Computed values

ZrGe (space group F-43m) by LDA → volume per atom 26.8 Å^3/atom
Al3GaGeAs2Se (space group Cm) by r2SCAN → volume per atom 23.3 Å^3/atom
AlW (space group Pmma) by PBEsol → volume per atom 15.1 Å^3/atom
CdI2-type SiS₂, +3% biaxial strain parallel to (0001) by LDA → volume per atom 18.2 Å^3/atom [measured: unstrained SiS2 (I-42d): volume = 21.34 Å³/atom (diffraction)]
NbSc₃O (space group Pm3̄m) by r2SCAN → volume per atom 17.3 Å^3/atom
Mg₂SSe (space group I4₁/amd), under 2 GPa by r2SCAN → volume per atom 18.6 Å^3/atom
ZnPt₇ (space group Fm3̄m) by PET-OMat-S (machine-learned potential) → volume per atom 15.4 Å^3/atom
NaGeSb (space group P6₃mc), -1% biaxial strain parallel to (0001) by PBEsol → volume per atom 27.3 Å^3/atom
isoferroplatinum (Pt₃Fe) by HSE06 (remark: not the ground state) → volume per atom 14.7 Å^3/atom [measured: volume = 14.42 Å³/atom (diffraction)]
Sr2GeS4 (space group P21/m) by r2SCAN+rVV10 → volume per atom 24.8 Å^3/atom
LuY₃Ba₄O₁₀ (space group Cm), -3% biaxial strain parallel to (010) by PBEsol → volume per atom 17.4 Å^3/atom
Ag₂Cu₃Ni (space group P3̄m1) by HSE06 → volume per atom 13.8 Å^3/atom
AgBaPSe₃ (space group P2₁/m) by PBEsol → volume per atom 23.8 Å^3/atom
laitakarite (Bi₄Se₂S), under 1.5 GPa by r2SCAN+rVV10 → volume per atom 28.8 Å^3/atom
Al₄InSb₅ (space group I4̄m2), -1.6% biaxial strain parallel to (001) by r2SCAN → volume per atom 30.0 Å^3/atom
Hf2RuAu (space group Fm-3m) by SevenNet-l3i5 (machine-learned potential) → volume per atom 18.5 Å^3/atom
KHCl₂ (space group I4/mcm) by r2SCAN → volume per atom 23.5 Å^3/atom
SnPb₂SSe₂ (space group P3̄m1) by PBEsol → volume per atom 26.8 Å^3/atom
Ca₂NH (space group P3̄m1) by r2SCAN → volume per atom 16.2 Å^3/atom [measured: Ca2NH (Fd-3m): volume = 16.28 Å³/atom (293 K, diffraction)]
ZrTiSi (space group P-62m) by PBEsol → volume per atom 17.2 Å^3/atom
YPSe₄ (space group P1̄), under 1 GPa by LDA → volume per atom 24.1 Å^3/atom
LiAgIn2Te4 (space group I-4) by PET-OMAD-S (machine-learned potential) → volume per atom 32.7 Å^3/atom
Ga3BP3Sb (space group Amm2) by HSE06 → volume per atom 19.9 Å^3/atom
VNbSc₂O₇ (space group Cm) by HISS → volume per atom 13.4 Å^3/atom